With DFT (PBEsol), we obtain for C₃Ca₃Se (space group #187) an elastic constant C13 of 21.39 GPa, an elastic constant C33 of 131.7 GPa, an elastic constant C44 of 27.35 GPa, a Poisson's ratio (Hill average) of 0.290, a longitudinal speed of sound in a polycrystal of 5.888 km/s and a transverse speed of sound in a polycrystal of 3.202 km/s.
With DFT (PBEsol), we obtain for CoFe₂Ni₃ (space group #164) an elastic constant C13 of 110.6 GPa, an elastic constant C33 of 437.0 GPa, an elastic constant C44 of 86.01 GPa, a largest spin moment on one atom of 2.416 μB, a Poisson's ratio (Hill average) of 0.301 and a longitudinal speed of sound in a polycrystal of 6.171 km/s.
With DFT (PBEsol), we obtain for GeRhRuTa (space group #119) an elastic constant C13 of 202.3 GPa, an elastic constant C33 of 381.6 GPa, an elastic constant C44 of 56.00 GPa and a Poisson's ratio (Hill average) of 0.401.
With DFT (PBEsol), we obtain for BaCoLa₂ (space group #164) an elastic constant C13 of 11.58 GPa, an elastic constant C33 of 30.67 GPa, an elastic constant C44 of 7.88 GPa, a Poisson's ratio (Hill average) of 0.309, a longitudinal speed of sound in a polycrystal of 2.481 km/s and a transverse speed of sound in a polycrystal of 1.304 km/s.
Calculations on MgCd2HgSe4 (space group I-42m) with DFT (PBEsol) yield an elastic constant C13 of 44.88 GPa, an elastic constant C33 of 62.54 GPa, an elastic constant C44 of 21.86 GPa and a Poisson's ratio (Hill average) of 0.365.
With DFT (PBEsol), we obtain for CdMg₂O₄Zn (space group #121) an elastic constant C13 of 109.8 GPa, an elastic constant C33 of 132.5 GPa, an elastic constant C44 of 59.33 GPa, a Poisson's ratio (Hill average) of 0.367, a longitudinal speed of sound in a polycrystal of 5.964 km/s and a transverse speed of sound in a polycrystal of 2.732 km/s.
As measured, MnAlGe (P4/nmm) has an ordered moment of 1.4 μB (powder, for Mn, neutron diffraction). With r2SCAN meta-GGA, we obtain for Cu2Sb-type MnAlGe (space group P4/nmm) an elastic constant C13 of 59.19 GPa, an elastic constant C33 of 268.2 GPa, an elastic constant C44 of 68.89 GPa, a largest spin moment on one atom of 2.583 μB, a Poisson's ratio (Hill average) of 0.229 and a longitudinal speed of sound in a polycrystal of 6.031 km/s.
With DFT (PBEsol), we obtain for BaCoSi (space group #129) an elastic constant C13 of 13.89 GPa, an elastic constant C33 of 26.04 GPa, an elastic constant C44 of 6.01 GPa, a largest spin moment on one atom of 0.024 μB and a Poisson's ratio (Hill average) of 0.252.
With DFT (PBEsol), we obtain for HfNSc (space group #156) an elastic constant C13 of 66.96 GPa, an elastic constant C33 of 252.8 GPa, an elastic constant C44 of 11.82 GPa and a Poisson's ratio (Hill average) of 0.359.
Calculations on MgCd3STe3 (space group R3m) with DFT (PBEsol) yield an elastic constant C13 of 29.84 GPa, an elastic constant C33 of 70.63 GPa, an elastic constant C44 of 11.23 GPa, a Poisson's ratio (Hill average) of 0.356, a longitudinal speed of sound in a polycrystal of 3.445 km/s and a transverse speed of sound in a polycrystal of 1.627 km/s.
Calculations on Co₂GePt₂Si (space group #99) with DFT (PBEsol) yield an elastic constant C13 of 195.8 GPa, an elastic constant C33 of 344.0 GPa, an elastic constant C44 of 32.66 GPa, a largest spin moment on one atom of 0.061 μB and a Poisson's ratio (Hill average) of 0.395.
With DFT (PBEsol), we obtain for Al₃Ga₄P₇ (space group #119) an elastic constant C13 of 62.89 GPa, an elastic constant C33 of 131.4 GPa, an elastic constant C44 of 63.12 GPa, a Poisson's ratio (Hill average) of 0.258 and a Vickers hardness (empirical estimate) of 7.480 GPa.
With DFT (PBEsol), we obtain for Co₆Si₆Ti (space group #191) an elastic constant C13 of 131.1 GPa, an elastic constant C33 of 507.7 GPa, an elastic constant C44 of 132.5 GPa, a largest spin moment on one atom of 0.241 μB, a Poisson's ratio (Hill average) of 0.235 and a longitudinal speed of sound in a polycrystal of 8.062 km/s.
With r2SCAN meta-GGA, we obtain for SrMgZn (space group P-6m2) an elastic constant C13 of 21.07 GPa, an elastic constant C33 of 29.47 GPa, an elastic constant C44 of 18.35 GPa, a Poisson's ratio (Hill average) of 0.306, a longitudinal speed of sound in a polycrystal of 3.668 km/s and a transverse speed of sound in a polycrystal of 1.940 km/s.
With DFT (PBEsol), we obtain for In₂N₅Sc₂Y (space group #139) an elastic constant C13 of 112.4 GPa, an elastic constant C33 of 322.0 GPa, an elastic constant C44 of 122.4 GPa, a Poisson's ratio (Hill average) of 0.232, a longitudinal speed of sound in a polycrystal of 7.330 km/s and a transverse speed of sound in a polycrystal of 4.328 km/s.
Calculations on FGaMoO₄ (space group #129) with DFT (PBEsol) yield an elastic constant C13 of 56.50 GPa, an elastic constant C33 of 134.3 GPa, an elastic constant C44 of 35.69 GPa, a Poisson's ratio (Hill average) of 0.300, a longitudinal speed of sound in a polycrystal of 6.061 km/s and a transverse speed of sound in a polycrystal of 3.239 km/s.
Calculations on Co₅Ga₂Mn (space group #139) with r2SCAN meta-GGA yield an elastic constant C13 of 148.2 GPa, an elastic constant C33 of 268.3 GPa, an elastic constant C44 of 128.4 GPa, a largest spin moment on one atom of 3.335 μB, a Poisson's ratio (Hill average) of 0.283 and a longitudinal speed of sound in a polycrystal of 6.021 km/s.
Calculations on Fe₅Mn₂Ni₇ (space group #123) with DFT (PBEsol) yield an elastic constant C13 of 155.6 GPa, an elastic constant C33 of 353.2 GPa, an elastic constant C44 of 152.9 GPa, a largest spin moment on one atom of 2.554 μB and a Poisson's ratio (Hill average) of 0.271.
Calculations on CrRaS₂ (space group #129) with DFT (PBEsol) yield an elastic constant C13 of 17.56 GPa, an elastic constant C33 of 108.6 GPa, an elastic constant C44 of 17.13 GPa, a largest spin moment on one atom of 3.279 μB, a Poisson's ratio (Hill average) of 0.275 and a longitudinal speed of sound in a polycrystal of 4.032 km/s.
With DFT (PBEsol), we obtain for CaIrFeGe2 (space group I-4m2) an elastic constant C13 of 90.62 GPa, an elastic constant C33 of 167.6 GPa, an elastic constant C44 of 58.95 GPa, a largest spin moment on one atom of 0.896 μB, a Poisson's ratio (Hill average) of 0.294 and a longitudinal speed of sound in a polycrystal of 4.761 km/s.
Calculations on AlFe₆GaSi₄ (space group #191) with DFT (PBEsol) yield an elastic constant C13 of 92.30 GPa, an elastic constant C33 of 338.6 GPa, an elastic constant C44 of 92.52 GPa, a highest zone-centre vibration of the computed cell of 487.1 cm⁻¹, a largest spin moment on one atom of 1.440 μB and a magnetocrystalline anisotropy (positive for an easy axis) of 0.102 meV/atom.
With DFT-LDA, we obtain for Cu2CdO4 (space group I41/a) an elastic constant C13 of 120.3 GPa, an elastic constant C33 of 339.3 GPa, an elastic constant C44 of 58.34 GPa and a Poisson's ratio (Hill average) of 0.344.
Calculations on Ni₅Pd₄ (space group #139) with DFT (PBEsol) yield an elastic constant C13 of 175.0 GPa, an elastic constant C33 of 289.8 GPa, an elastic constant C44 of 115.8 GPa, a largest spin moment on one atom of 0.789 μB, a Poisson's ratio (Hill average) of 0.324 and a longitudinal speed of sound in a polycrystal of 5.512 km/s.
Calculations on Ti2Au (space group I4/mmm) with DFT (PBEsol) yield an elastic constant C13 of 141.0 GPa, an elastic constant C33 of 176.7 GPa, an elastic constant C44 of 98.51 GPa, a Poisson's ratio (Hill average) of 0.337, a longitudinal speed of sound in a polycrystal of 4.774 km/s and a transverse speed of sound in a polycrystal of 2.365 km/s.
Calculations on Co₃Sc₂Ta (space group #123) with r2SCAN meta-GGA yield an elastic constant C13 of 75.97 GPa, an elastic constant C33 of 239.4 GPa, an elastic constant C44 of 76.47 GPa, a largest spin moment on one atom of 1.299 μB, a Poisson's ratio (Hill average) of 0.257 and a longitudinal speed of sound in a polycrystal of 5.376 km/s.
Calculations on Co₂Cu₂Ni (space group #166) with DFT (PBEsol) yield an elastic constant C13 of 109.2 GPa, an elastic constant C33 of 369.1 GPa, an elastic constant C44 of 73.53 GPa, a largest spin moment on one atom of 1.642 μB, a Poisson's ratio (Hill average) of 0.312 and a longitudinal speed of sound in a polycrystal of 5.826 km/s.
With DFT (PBEsol), we obtain for RhCo2 (space group P4/nmm) an elastic constant C13 of 202.4 GPa, an elastic constant C33 of 311.6 GPa, an elastic constant C44 of 176.1 GPa, a largest spin moment on one atom of 1.700 μB, a Poisson's ratio (Hill average) of 0.285 and a longitudinal speed of sound in a polycrystal of 6.231 km/s.
Calculations on AsBaHMg (space group #129) with DFT-LDA yield an elastic constant C13 of 31.47 GPa, an elastic constant C33 of 39.94 GPa, an elastic constant C44 of 33.97 GPa, a Poisson's ratio (Hill average) of 0.232, a longitudinal speed of sound in a polycrystal of 4.114 km/s and a transverse speed of sound in a polycrystal of 2.429 km/s.
With rVV10, we obtain for AlPSe₃ (space group #146) an elastic constant C13 of 8.96 GPa, an elastic constant C33 of 34.68 GPa, an elastic constant C44 of 5.83 GPa and a Poisson's ratio (Hill average) of 0.372.
With DFT (PBEsol), we obtain for AgMgPdSr (space group #160) an elastic constant C13 of 22.94 GPa, an elastic constant C33 of 57.16 GPa, an elastic constant C44 of 19.11 GPa, a Poisson's ratio (Hill average) of 0.274, a longitudinal speed of sound in a polycrystal of 3.631 km/s and a transverse speed of sound in a polycrystal of 2.027 km/s.
With DFT (PBEsol), we obtain for InPSZn (space group #160) an elastic constant C13 of 40.57 GPa, an elastic constant C33 of 127.6 GPa, an elastic constant C44 of 26.99 GPa, a Poisson's ratio (Hill average) of 0.302, a longitudinal speed of sound in a polycrystal of 4.950 km/s and a transverse speed of sound in a polycrystal of 2.635 km/s.
Calculations on P₂YZr (space group #166) with DFT (PBEsol) yield an elastic constant C13 of 85.50 GPa, an elastic constant C33 of 185.3 GPa, an elastic constant C44 of 102.5 GPa, a Poisson's ratio (Hill average) of 0.242, a longitudinal speed of sound in a polycrystal of 6.512 km/s and a transverse speed of sound in a polycrystal of 3.798 km/s.